First-principles data

According to PET-OMAD-S (machine-learned potential), CuAu-ordered GaP0.5As0.5 [P-4m2, No. 115] has a second-order elastic constant C44 of 53.42 GPa, a ν_VRH of 0.261, an estimated Vickers hardness (empirical correlation) of 6.146 GPa, a speed of sound (longitudinal, polycrystalline) of 5.139 km/s, a polycrystalline transverse sound velocity of 2.922 km/s and an elastic Debye temperature θ_D of 348.5 K. According to PBEsol, RbScCuN2 [P-4m2, No. 115] has a magnetic moment of 0.09 μB/atom. According to PET-MAD-S 1.6+D3(BJ) (machine-learned potential), cubic perovskite SrTiO3 (pressure: 6 GPa) has a volume per atom of 11.4 A^3/atom. When SrTiO3 (Pm-3m) at ambient pressure is measured, the volume is 11.91 Å³/atom (diffraction). According to PBEsol, ordered Ni2Ge0.5Si0.5 [Pmn21, No. 31] has an electronic DOS in a window of about ±0.4 eV centered on the Fermi energy of 0.434 states/eV per atom. At the PBE level, LaYGa2O6 [R32] (at 15 GPa) shows a volume per atom of 10.9 A^3/atom. At the rev-vdW-DF2 level, PbSnO2 [P4mm, No. 99] (under uniaxial strain of +1% in the [110] direction) shows a volume per atom of 19.1 A^3/atom. According to PBEsol, Li2FeO2 [P-3m1, No. 164] (using the Li2MnO2 cell parameters) has a mean NN distance of 1.989 angstrom and a Fe-site bond length averaged over the 6 nearest neighbours of 2.214 angstrom. According to PBE, Lu2MnFe3 [P3m1, No. 156] has a volume per atom of 15.1 A^3/atom.